First-principles data

beta-Ga2O3 (space group C2/m), (110) surface, 6.0 Å slab
functional: PBE0@PBE
remark: doubtful: the cells may differ in a second way, such as a distortion that only some of them made, so their differences needn't come from the stated change
EA: 4.35 eV
experiment: Ga2O3 (C2/m): electron affinity = 4 eV (approximate)

In2NCl (space group Pmn2_1), atomically thin sheet, 2 monolayers
functional: HSE06@PBE
computed band-gap energy: 1.81 eV

WMo2S4Se2 (space group Cm), atomically thin sheet, 1-layer slab
functional: HSE06@PBE
computed smallest valence-to-conduction band gap at the same k-point: 2.294 eV

V2TaNbO8 (space group Pm)
functional: SevenNet-l3i5 (machine-learned potential)
mean atomic volume: 11.7 Å³ per atom

Y2C electride
functional: DFT (PBE)
mean atomic volume: 22.9 Å³ per atom
experiment: volume = 22.71 Å³/atom (diffraction)

Na5Li3O4 (space group P-43m)
functional: DFT (PBEsol)
E_f: -1.34 eV atom⁻¹

SbP (space group Aem2), atomically thin sheet, 3 monolayers
functional: PBE+D3(BJ)
avg. NN distance rNN: 2.462 Å
distance between the outermost atomic planes: 13.05 Å
average spacing between adjacent layers: 5.282 Å

Sc2InGaO6 (space group R3)
functional: hybrid DFT (HSE06)
remark: doubtful: it includes the strain energy of another functional's geometry
enthalpy of mixing ΔH_mix from the R32 end members ScInO3 and ScGaO3: -1.096 meV/atom

β-Si3N4 (space group P63/m), neutral N interstitial, 28-atom cell
functional: DFT-LDA
total spin moment per cell: 1 μB
maximum local spin moment: 0.367 μB

MoIr3 (space group Pm-3m), neutral O interstitial, 32-atom cell
functional: DFT (PBEsol)
N(E) within ~0.4 eV of EF: 0.741 states/eV per atom

YScIn2Al8N12 (space group Cm)
functional: PET-OMat-S (machine-learned potential)
mean atomic volume: 12.2 Å³ per atom

CuAlTe2 (space group I-42d), (110) surface, 4.2 Å film
functional: DFT (PBEsol)
EA: 3.74 eV

ScInSe3 (space group P3m1), atomically thin sheet, 3 monolayers
functional: optB88-vdW
remark: doubtful
vacuum work function: 3.83 eV

HfZr2S6, neutral S vacancy (next to 1 Hf and 2 Zr) in a sheet, 27-atom cell
functional: hybrid DFT (HSE06)
computed largest gap near EF: 1.947 eV
computed energy gap between occupied and unoccupied states: 0.237 eV

Na2NBr (space group P-6m2), neutral V_Na (next to 6 Br), cell size N_atoms = 32
functional: DFT (PBEsol)
N(E) within ~0.4 eV of EF: 0.330 states/eV per atom

HfZr2TaS8, neutral V_Zr (site 1 of 2) in a sheet, 24-atom cell, chemical potentials of the pure elements
functional: DFT (PBEsol)
defect formation enthalpy ΔHf: 6.96 eV

SC16 GaAs, (110) surface, 12.2 Å slab
functional: WC
remark: doubtful: it includes the strain energy of another functional's geometry
surface energy σ: 0.74 J m⁻²
experiment: GaAs (F-43m): surface energy = 0.73 J/m² (single crystal, (110) face, indentation bend fracture)

zircon-type BTaO4, Cd_B, substitution level 1/6
functional: DFT (PBEsol)
energy of substitution: 9.17 eV

WPtPd (space group Imm2), (100) surface, 4.1 Å slab
functional: rev-vdW-DF2
vacuum work function: 5.12 eV

orthorhombic tridymite (SiO2) (space group C222_1), (110) surface, 4.4 Å slab
functional: HSEsol
EA: 2.44 eV
experiment: SiO2 (amorphous): electron affinity = 0.9 eV (300 K, approximate)

NaLiPtH4 (space group I-4m2)
functional: DFT (PBE)
remark: doubtful
directionally averaged hole effective mass (harmonic mean): 1.835 m₀

ScGe (space group Cmcm), (001) surface, 11.2 Å slab
functional: DFT (PBEsol)
N(E) within ~0.2 eV of EF: 0.547 states/eV per atom

HfTaC2 (space group R-3m), neutral V_Ta, cell size N_atoms = 32
functional: DFT (r2SCAN)
average outward displacement of the defect's nearest neighbors: 0.069 Å
max. displacement of host atoms: 0.075 Å

PdSeS (space group P2_12_12_1), neutral Se_S, 24-atom cell, chemical potentials of the pure elements
functional: DFT (PBEsol)
defect formation enthalpy ΔHf: 0.10 eV

Cd2AsP3 (space group C2)
functional: DFT (r2SCAN)
average nearest-neighbor distance around As (CN = 4): 2.536 Å
average nearest-neighbor distance around P (CN = 4): 2.436 Å

GaAlP2 (space group P3m1), Hg_Al (site 2 of 3), substitution level 1/9
functional: DFT (r2SCAN)
remark: doubtful
energy of substitution: 2.73 eV

GaAl2N3, film with its surfaces parallel to the (010) planes, ≈14-Å-thick layer, film plane {110} in the underlying cubic frame
functional: revTPSS
ionization energy: 5.59 eV

SiGe (space group Pmma), Co substituting for Si, under -1.2% of biaxial strain in the (100) plane ({110} on the underlying cubic axes), 1 in 16
functional: DFT (PBE)
computed energy gap between occupied and unoccupied states: 0.000 eV

NbMo3S7Se (space group P3m1), neutral V_S (site 3 of 7), cell size N_atoms = 36
functional: GFN1-xTB (tight binding)
remark: doubtful: it relaxed to a cell whose proportions differ from the given one's by over 8%
N(E) within ~0.4 eV of EF: 0.318 states/eV per atom

VSiC2 (space group P3m1), (11-20) surface, 7.8 Å slab
functional: DFT (PBE)
remark: doubtful: so small a gap may close between the k-points
computed band-gap energy: 0.02 eV

Al2PAs (space group P-4m2), neutral H_i, cell size N_atoms = 32
functional: DFT (PBEsol)
max. displacement of host atoms: 1.030 Å

Ga3AlIn2N6 (space group P31m)
functional: SevenNet-l3i5 (machine-learned potential)
bulk modulus B: 156 GPa